Simulation summary

When ordered Hg0.8Zn0.2S0.8Te0.2 (Imm2) is calculated with HSE06 hybrid DFT, the average volume per atom is 26.3 Å³ per atom.
We ran PET-OMAD-S (machine-learned potential) on ordered GaSe0.5S0.5 (R3m) and found that its average volume per atom is 19.6 Å³ per atom.
We ran PBEsol+D3(BJ) on CuHg2AlS4 (I-42m) and found that its average volume per atom is 21.1 Å³ per atom.
When unstrained BaRuO3 (R-3m) is measured, the volume is 13.78 Å³/atom (diffraction). When 9R-BaRuO3 (R-3m) (-1.6% uniaxial strain along [0001]) is calculated with HSE06 hybrid DFT, the average volume per atom is 13.4 Å³ per atom.
We ran HSE06 hybrid DFT on ordered Ca2SnSe0.5S3.5 (Pm) and found that its average volume per atom is 23.2 Å³ per atom.
We ran SevenNet-0 (machine-learned potential) on Ti4MoCo5 (P4/mmm) and found that its average volume per atom is 13.1 Å³ per atom.
When TiSnS2Se2 (Pm) is calculated with HSE06+D3(BJ), the average volume per atom is 21.6 Å³ per atom.
When LaLuS2 (P4/mmm) is calculated with DFT (PBEsol), the average volume per atom is 21.8 Å³ per atom.